According to PET-MAD-S 1.6 (machine-learned potential), InGaAl4Sb6 (space group P3m1) has a formation energy from the elements of -0.2 eV per atom.
At the PET-MAD-S 1.6 (machine-learned potential) level, CsScCdI6 (space group P312) shows an elastic modulus C44 of 4.75 GPa, a Poisson's ratio (Voigt–Reuss–Hill average) of 0.324, a longitudinal sound velocity v_l (polycrystalline) of 2.131 km s⁻¹, a transverse wave speed c_T in a polycrystalline solid of 1.086 km s⁻¹ and a θ_D from elastic constants of 99.65 K.
According to PBEsol, In7P6As (space group R3m) (remark: without LO-TO splitting) has an ω_max(Γ) of 329 cm-1.
According to r²SCAN, GaAl2BN4 (space group I-4) (at 4 gigapascals) has a wavenumber of the lowest-lying optical phonon at the Brillouin zone centre (negative if imaginary) of 292.5 cm-1, a directionally averaged lattice thermal conductivity κ_L at 300 K of 81.86 W/m-K, an in-plane (⊥ c) lattice thermal conductivity at 300 K of 85.50 W/m-K, a c-axis lattice thermal conductivity at 300 K of 74.57 W/m-K and a κ_l,avg (300 K, no isotope scattering) of 87.47 W/m-K.
According to PET-OMAD-S (machine-learned potential), NaLiTe (space group P4/nmm) has a formation energy from the elements of -1.0 eV per atom.
According to HISS, Ti2TaMo3 (space group Cmmm) (+2% uniaxial strain parallel to [100]) has a density of states within about 0.2 eV of the Fermi energy of 0.961 states/eV per atom, an energy difference ΔE with respect to the unstrained lattice of -11.05 meV per atom and a uniaxial stress σ (positive in tension) of -2.436 GPa.
According to MACE-MPA-0 (machine-learned potential), Ga4In2PSb5 (space group P3m1) (-1.2% biaxial strain in the (11-20) plane) has an energy difference ΔE with respect to the unstrained lattice of 2.561 meV per atom and a mean in-plane stress σ_∥ (positive = tensile) of -1.141 GPa.
At the r²SCAN level, BaCaAg2As2 (space group P-3m1) (+2% (11-20) biaxial strain, out-of-plane dimension fixed) shows an energy difference ΔE with respect to the unstrained lattice of 7.462 meV per atom and a mean in-plane stress σ_∥ (positive = tensile) of 2.280 GPa.
According to HISS, NbWRu6Si4 (space group I4/mmm) (-1% uniaxial strain along [001]) has a calculated E_gap of 0.0 eV.
At the r²SCAN level, Li2InGaSe4 (space group I-4) shows a volume of 25 Å^3/atom.
Experiment gives LiO (P63/mmc) at ambient pressure a volume of 8.47 Å³/atom (diffraction). At the MACE-MPA-0+D3(BJ) (machine-learned potential) level, LiO (dilithium peroxide) (space group P4_2/mnm) (at 5 gigapascals) shows a volume of 9 Å^3/atom.
At the HSE06 level, AgFeSe2 (space group I-42d) (constrained to the AgFeS2 lattice) (remark: without LO-TO splitting) shows an ω_max(Γ) of 316 cm-1.